{"compound": "Be2CaNaF7", "space_group": "Pna21", "method": "r2SCAN0", "calculated minimum direct band gap [eV]": 11.09, "crystal density [g/cm3]": 2.66, "energy relative to the most stable decomposition products [meV/atom]": 14}
{"compound": "Ni3Sr6N", "space_group": "P-3m1", "method": "r2SCAN", "crystal density [g/cm3]": 3.68, "energy relative to the most stable decomposition products [meV/atom]": 4, "cohesive energy [eV/atom]": 3.15, "DOS at EF [per eV per atom]": 0.59}
{"compound": "Ba2Mg12Ru3Sn2", "space_group": "R-3m", "method": "r2SCAN", "highest magnetic moment on any atom [μ_B]": 0.68, "spontaneous magnetization [T]": 0.10, "absolute value of the spin polarization at EF [%]": 40, "min(E_non-FM) − EFM [meV per magnetic atom]": 37.2}
{"compound": "Co3La2", "space_group": "P-3m1", "method": "r2SCAN", "heat of formation [eV/atom]": -0.03}
{"compound": "cubic CsSnBr3", "space_group": "Pm-3m", "method": "r2SCAN+rVV10", "heat of formation [eV/atom]": -1.35}
{"compound": "Mg3LaP3", "space_group": "P-31m", "method": "HSE06", "calculated minimum direct band gap [eV]": 1.92}
{"compound": "AuCu3-type Pb3La", "method": "r2SCAN", "cell volume per atom [Å^3/atom]": 30.3, "measured": "volume 29.52 Å³/atom (diffraction)"}
{"compound": "Os2NiRe", "space_group": "Cmcm", "method": "r2SCAN", "calculated electronic band gap [eV]": 0.00}
{"compound": "In4PtCa", "space_group": "Cmcm", "method": "PBE", "crystal density [g/cm3]": 7.88, "energy relative to the most stable decomposition products [meV/atom]": -14, "cohesive energy [eV/atom]": 3.26, "DOS at EF [per eV per atom]": 0.35}
{"compound": "Al2MgSiN4", "space_group": "I-4", "method": "r2SCAN", "magnetic moment [μ_B/atom]": 0.00}
{"compound": "NiK2Te2", "space_group": "Immm", "method": "PBE", "heat of formation [eV/atom]": -0.66}
{"compound": "CaGeB2O6", "space_group": "P-31c", "method": "r2SCAN", "magnetic moment [μ_B/atom]": 0.00}
{"compound": "Ru3TaC", "space_group": "Pm-3m", "method": "r2SCAN", "shear modulus [GPa]": 158, "Young's modulus of elasticity [GPa]": 405}
{"compound": "PtPd2Fe3", "space_group": "Pmmm", "method": "r2SCAN", "cell volume per atom [Å^3/atom]": 13.8}
{"compound": "K2VO6As", "space_group": "P21", "method": "r2SCAN", "magnetic moment [μ_B/atom]": 0.00}
{"compound": "CrMg4AsSe3", "space_group": "P4/nmm", "method": "r2SCAN+rVV10", "heat of formation [eV/atom]": -1.12}